Simulation summary

Task: estimate the PBEsol result for IrCu3 (space group Pmm2).
Answer: bulk resistivity at room temperature 12 μΩ·cm

Q: What does r2SCAN give for Y2AuO2 (space group I4/mmm)?
A: The bulk resistivity at room temperature is 21 μΩ·cm.

Q: What does PBEsol give for InTi4C2Se (space group P-6m2)?
A: The bulk resistivity at room temperature is 16 μΩ·cm.

When CoPdO2 (R-3m) is measured, the resistivity is 3.65 μΩ cm (in the basal plane, 300 K, four top contacts).
Q: What does r2SCAN give for delafossite CoPdO2?
A: The bulk resistivity at room temperature is 5 μΩ·cm.

Task: estimate the PBEsol result for AlSc2Si2 (space group Immm).
Answer: bulk resistivity at room temperature 19 μΩ·cm

Task: estimate the r2SCAN result for HfNbCGa (space group P63mc) (on the lattice of HfNbCSn).
Answer: bulk resistivity at room temperature 35 μΩ·cm

Q: What does PBEsol give for CuZrGe (space group P-62m)?
A: The bulk resistivity at room temperature is 123 μΩ·cm.

Q: What does PBEsol give for CsCl-type InPd?
A: The bulk resistivity at room temperature is 12 μΩ·cm.